First-principles data

| crystal | space group | system | functional | remark | result | observed |
|---|---|---|---|---|---|---|
| BiLi3S3 | #161 | - | PW91 | - | calculated smallest direct gap 2.766 eV | - |
| Sn4S5Te2Se | - | 2D form | vdW-DF-cx | - | density of states within about 0.2 eV of the Fermi level 0.170 states/eV per atom | - |
| Ge3Si | #10 | - | GFN1-xTB (tight binding) | without LO-TO splitting | highest zone-center phonon 384 cm⁻¹ | - |
| beta-quartz SiO2 | - | +3% uniaxial deformation along [0001], cell otherwise fixed | DFT-r2SCAN | - | mean distance to the nearest neighbour 1.621 Å; shortest distance from Si to its first shell of neighbours 1.621 Å; longest distance from Si to its first shell of neighbours 1.621 Å | - |
| MoGeSi | #107 | - | DFT-PBEsol | - | volume 14.1 Å³ per atom | - |
| K2S3 | #36 | -3% equibiaxial strain in (001) | PET-OMAD-S (machine-learned potential) | - | energy relative to the unstrained cell 6.612 meV/atom; mean in-plane stress, positive in tension -1.334 GPa | - |
| Si2GeO6 | #21 | -1% equibiaxial strain in (010) | DFT-PBEsol | doubtful | hole mass (harmonic mean over directions) 2.989 m_e | - |
| L11 CoPt | - | - | vdW-DF-cx | not the ground state | formation energy 0.05 eV per atom | CoPt (P4/mmm): formation enthalpy -25 kJ/mol (thermochemical compilation) |
| NiCo3Si8 | #139 | uniaxial [110] strain of +1.5% | GFN1-xTB (tight binding) | - | energy relative to the unstrained cell 1.070 meV/atom; uniaxial stress, positive in tension 1.688 GPa | - |
| SnGeTe2 | - | 2D form | revPBE | - | calculated smallest direct gap 0.793 eV | - |
| SnCoCu2S4 | #42 | +1% equibiaxial strain in (001) | SCAN | - | magnetic moment 0.00 μB per atom | - |
| SnC3O8 | C2 | - | SevenNet-l3i5+D3(BJ) (machine-learned potential) | - | shear modulus (Hill average) 52.49 GPa; Young's modulus (Hill average) 133.3 GPa | - |